DFT results

1. tetragonal GaAl₂As₃ (I-4m2, No. 119), (110) in-plane biaxial strain of -2.4%: PET-OMAD-S (machine-learned potential) volume 22.3 Å³/atom
2. Ti3Ta3C2N4 (P3m1): DFT-PBEsol lowest optical phonon at the zone centre (negative if imaginary) 79.05 cm⁻¹
3. hexagonal Ti₄MgC₂P (P-6m2, No. 187): DFT (r2SCAN) density 3.982 g/cm³, mean distance to the nearest neighbour 2.305 Å, lattice constant a 3.139 Å, lattice constant c 13.23 Å, mean distance from the Mg site to its 12 nearest neighbours 3.158 Å
4. tetragonal SrAu₂As₂ (I4/mmm, No. 139): PET-OMAD-S (machine-learned potential) lowest optical phonon at the zone centre (negative if imaginary) 21.56 cm⁻¹
5. cubic Mg₃Au₄Sn (Im-3m, No. 229): DFT-PBEsol energy of formation -0.45 eV/atom
6. Y2TeH4 (R-3m): vdW-DF-cx elastic Debye temperature 452.6 K
7. monoclinic zirconium(IV) molybdate (C2/c, No. 15), uniaxial strain ∥ [100]: +2%: DFT (r2SCAN) longest distance from Mo to its first shell of neighbours 2.072 Å, mean transverse strain -0.991 %
8. ilmenite-type magnesium metagermanate (R-3, No. 148), (10-10) in-plane biaxial strain of +3%: hybrid DFT (HSE06) lattice constant c 14.16 Å, density 4.772 g/cm³, mean distance to the nearest neighbour 1.906 Å, shortest distance from Mg to its first shell of neighbours 2.029 Å, longest distance from Mg to its first shell of neighbours 2.288 Å, strain normal to the (10-10) plane -1.683 %; vs lab value: unstrained MgGeO3 (R-3): a = 4.937, c = 13.741 Å (298 K, X-ray powder diffraction); unstrained MgGeO3 (ilmenite, R-3): density 4.97 g/cm³
9. rhombohedral Sb₂S₂Se (R-3m, No. 166), (0001) in-plane biaxial strain of -2.25%, no out-of-plane cell relaxation: r2SCAN+D3(BJ) (remark: without LO-TO splitting) top optical phonon 299 cm-1
10. Fe8B3C (P422): SevenNet-l3i5 (machine-learned potential) energy of formation -0.25 eV/atom
11. orthorhombic Ta₂NbAsP₂ (Amm2, No. 38), uniaxial strain ∥ [001]: -1%: hybrid DFT (HSE06) volume 16.1 Å³/atom
12. BaBeSiO4 (Cm): hybrid DFT (HSE06) calculated smallest direct gap 6.394 eV
13. Ag4AuSn (C2): r2SCAN+SOC density of states within about 0.2 eV of the Fermi level 0.246 states/eV per atom
14. rhombohedral Ga₂Al₅P₄Sb₃ (R3m, No. 160): SevenNet-l3i5 (machine-learned potential) bulk modulus 62 GPa
15. Hf2Mn3Ga (R-3m), +1% biaxial strain in the (0001) plane: DFT (r2SCAN) density of states within about 0.2 eV of the Fermi level 0.814 states/eV per atom, energy relative to the unstrained cell 3.360 meV/atom, mean in-plane stress, positive in tension 3.752 GPa
16. CaPdAl6 (P4/mmm): DFT-PBEsol volume 19.1 Å³/atom
17. tetragonal VRhZn (P4/nmm, No. 129): r2SCAN+D3(BJ)-ATM volume 13.3 Å³/atom
18. rhombohedral LaPdAuZn (R3m, No. 160), in the LaPdCuZn lattice: hybrid DFT (HSE06) density of states within about 0.2 eV of the Fermi level 0.395 states/eV per atom, mean Fermi velocity 6.964 10⁵ m/s
19. NaCdP (P4/nmm): DFT-PBEsol volume 21.7 Å³/atom
20. tetragonal ScZrV₂Sb₂ (I4mm, No. 107): DFT-PBEsol energy of formation -0.54 eV/atom
21. hexagonal LaSiAl (P6₃/mmc, No. 194): DFT-PBEsol calculated band gap 0.00 eV
22. rhombohedral PbGe₂Si₂ (R3m, No. 160): r2SCAN-L (remark: doubtful: it includes the strain energy of another functional's geometry) energy of formation 0.24 eV/atom
23. trigonal Mg₂LaAs₂ (P-3m1, No. 164): DFT-PBEsol energy of formation -0.94 eV/atom
24. AlB2-type zirconium boride (P6/mmm, No. 191): rev-vdW-DF2 volume 10.2 Å³/atom; vs lab value: volume 10.18 Å³/atom (diffraction)
25. hexagonal CsBaCO₃F (P-6m2, No. 187): SevenNet-l3i5 (machine-learned potential) volume 20.7 Å³/atom
26. tetragonal KNaMg₂P₂ (P4mm, No. 99): DFT (r2SCAN) mean electronic relative permittivity 5.702, long-wavelength refractive index (mean over directions) 2.388, birefringence (extraordinary less ordinary index) -0.200
27. δ-Al₃Ni₂: MACE-MPA-0 (machine-learned potential) lowest optical phonon at the zone centre (negative if imaginary) 181.2 cm⁻¹
28. orthorhombic YTaN₂O (Fmm2, No. 42): DFT (LDA) volume 11.9 Å³/atom
29. Al5P2As2Sb (R3m): DFT-PBEsol energy of formation -0.39 eV/atom
30. tetragonal CuHg₂AlSe₄ (I-42m, No. 121): MACE-MPA-0 (machine-learned potential) energy of formation -0.41 eV/atom
31. tetragonal K₂Na₂SSe (P4mm, No. 99): MS2 volume 27.1 Å³/atom
32. hexagonal ordered Al₀.₅In₀.₅Ni (P6₃/mmc, No. 194): DFT (r2SCAN) density 7.610 g/cm³, mean distance to the nearest neighbour 2.481 Å, lattice constant a 4.053 Å, lattice constant c 7.952 Å, mean distance from the Al site to its 6 nearest neighbours 2.428 Å